Calculated properties

Cr2Ga2MgNiO8 (#5) was studied in r2SCAN+U, where its mass density equals 5.33 g cm⁻³ and its energy above the convex hull of competing phases equals -1 meV atom⁻¹.

Within G0W0@r2SCAN (with r2SCAN's spin-orbit coupling added), Ga2SnTe (#122) is found to have a calculated lowest direct G₀W₀ quasiparticle gap including SOC of 0.48 eV and a calculated energy difference between the lowest direct and fundamental quasiparticle gaps (G₀W₀ including spin–orbit coupling) of 0.00 eV.

Within r²SCAN, the (001) facet of AgLa3N (#62) is found to have a work function Φ of 2.37 eV.

AgCuGeTe4Zn (#82) was studied in r2SCAN+rVV10, where its mass density equals 6.01 g cm⁻³, its energy above the convex hull of competing phases equals 3 meV atom⁻¹ and its cohesive energy (E_coh) equals 3.08 eV/atom.

CuTaO3 (R-3c) was studied in HSE, where its calculated min. direct gap equals 2.14 eV. When it is measured, the band gap is 2.23 eV (powder, diffuse reflectance).

Within r²SCAN, the (10-10) surface of Sc4AlN3 (P63/mmc) (remark: on (10−10), next to Al and Sc) is found to have a r²SCAN co-adsorption energy of adjacent H2 fragments of -0.93 eV.

Within r²SCAN, Ce3NpO8 (#166) (remark: the magnetic order is undecided) is found to have a site magnetic moment (max.) of 2.59 μ_B, a magnetisation μ0M of 0.22 T and an energy of the lowest non-ferromagnetic order relative to the ferromagnetic state of 0.0 meV per magnetic atom.

The (100) facet of CdSe2Zn (#115) was studied in r2SCAN+rVV10, where its surface energy γ equals 0.51 J m⁻².

CuInMg (#216) was studied in r2SCAN+rVV10, where its B0 equals 67 GPa.

Within r2SCAN+rVV10, the (102) facet of hafnium titanate (#18) is found to have a surface energy γ of 1.44 J m⁻².

Within r2SCAN+rVV10, CoCdIn2 (P42/mnm) is found to have a B0 of 82 GPa.

The (012) facet of Ga9Lu3Pd2 (#71) was studied in r²SCAN (remark: perhaps lowered by a distortion), where its surface energy γ equals 1.10 J m⁻².

Within r²SCAN, double perovskite InO6OsSr2 is found to have a site magnetic moment (max.) of 1.38 μ_B, a magnetisation μ0M of 0.00 T and an energy of the lowest non-ferromagnetic order relative to the ferromagnetic state of -16 meV per magnetic atom. Measurements on it find an ordered moment of 1.77 μB (powder, for Os, neutron diffraction).

Within r2SCAN+rVV10, the (001) facet of InSb2Te (#123) is found to have a surface energy γ of 0.50 J m⁻².

Within r²SCAN, AgSbTe (#12) is found to have a B0 of 27 GPa.

Hg(C5H3N6)2·2H2O (#14) was studied in evGW0 from r2SCAN, where its minimum vertical QP gap in eigenvalue-only self-consistent GW with fixed W (evGW0) equals 6.00 eV.

Within r²SCAN, BCo2GdNi2 (#35) is found to have a B0 of 163 GPa.

Within r2SCAN+rVV10, MgRuB (Fddd) is found to have a net spin moment of 0.00 Bohr magnetons per atom.

Within r²SCAN, the (10-12) facet of CTaTi (#156) is found to have a surface energy γ of 2.39 J m⁻².

Within r²SCAN, scandium aluminate perovskite is found to have an αV/3 at 300 K (r2SCAN, full QHA) of 7.4 ppm/°C and an absolute ratio of negative- to positive-Grüneisen mode contributions to thermal expansion at 300 K, calculated with r²SCAN of 0.00 %. Experiment gives it a linear thermal expansion coefficient of 9 10⁻⁶/K (283 to 1373 K, high-temperature X-ray powder diffraction).

Within r²SCAN, CClNbZr (#160) is found to have an E_form of -0.94 eV/atom.

Within r2SCAN+rVV10, Sc2TeO6 (P321) is found to have an E_form of -2.76 eV/atom.

Within r²SCAN, AuO16Zr7 (#1) is found to have a mean atomic volume of 11.4 Å³/atom.

KLiPbF6 (P-31c) was studied in PBE0, where its calculated E_gap equals 6.65 eV.